[LDA] SrPtZn [Pnma]: volume = 20.4 Å³/atom
[r2SCAN] LiSnP [P6₃mc, hexagonal]: volume = 24.2 Å³/atom
[r²SCAN+U] Fe₂WO₆ [P4₂/mnm, tetragonal]: volume = 10.7 Å³/atom; vs measured: Fe2WO6 (Pbcn): volume = 10.59 Å³/atom (diffraction)
[r2SCAN] Rb3ScNb2O8 [P-3m1]: volume = 17.6 Å³/atom
[r2SCAN] K₂AgAu [Cmcm, orthorhombic]: volume = 30.1 Å³/atom
[r2SCAN] Ta6Mo5Pt [Immm]: volume = 16.6 Å³/atom
[r2SCAN] ScHfN₂ [R-3m, rhombohedral]: volume = 11.4 Å³/atom
[r²SCAN+rVV10] AgZnGaTe3 [P-4]: volume = 29.4 Å³/atom
[r2SCAN] Ta₃GaC [Pm-3m, cubic]: volume = 15.5 Å³/atom
[r2SCAN] AgHg₂AlS₄ [I-4, tetragonal]: volume = 23.5 Å³/atom
[HSE06] ilmenite-type ZnSnO3 [R-3]: volume = 11.4 Å³/atom
[r2SCAN] Sc₆ZnTe₂ [P-62m, hexagonal]: volume = 22.3 Å³/atom
[r2SCAN] Ba₇Ti₂Nb₄O₂₁ [R-3m, rhombohedral]: volume = 14.0 Å³/atom
[vdW-DF-cx] Cu₂MgIn₂S₅ [Cm, monoclinic]: volume = 21.4 Å³/atom
[r²SCAN+rVV10] Sc₃Ni₂ [P4/mbm, tetragonal]: volume = 17.6 Å³/atom
[r2SCAN] PaSc3Pd12 [P4/mmm]: volume = 16.1 Å³/atom
[r2SCAN] Sr3Zn3In2 [Cmcm]: volume = 27.8 Å³/atom
[r2SCAN] Ag₃PbF₆ [R-3, rhombohedral]: volume = 17.0 Å³/atom
[r²SCAN+U] 2H delafossite AgAlO₂: volume = 11.0 Å³/atom; vs measured: volume = 11.09 Å³/atom (diffraction)
[r2SCAN] LaNiSi₂ [Cmcm, orthorhombic]: volume = 18.0 Å³/atom
[r²SCAN+rVV10] TlMo₃S₃ [P6₃/m, hexagonal]: volume = 20.5 Å³/atom
[r²SCAN+rVV10] Ca₄Te₃S [R3m, rhombohedral]: volume = 40.0 Å³/atom
[HSE06+D3] PbGeO3 [R-3]: volume = 14.7 Å³/atom; vs measured: PbGeO3 (P2/c): volume = 15.95 Å³/atom (diffraction)
[r²SCAN+rVV10] Tl₂Cu₂ZrS₄ [C2/m, monoclinic]: volume = 20.6 Å³/atom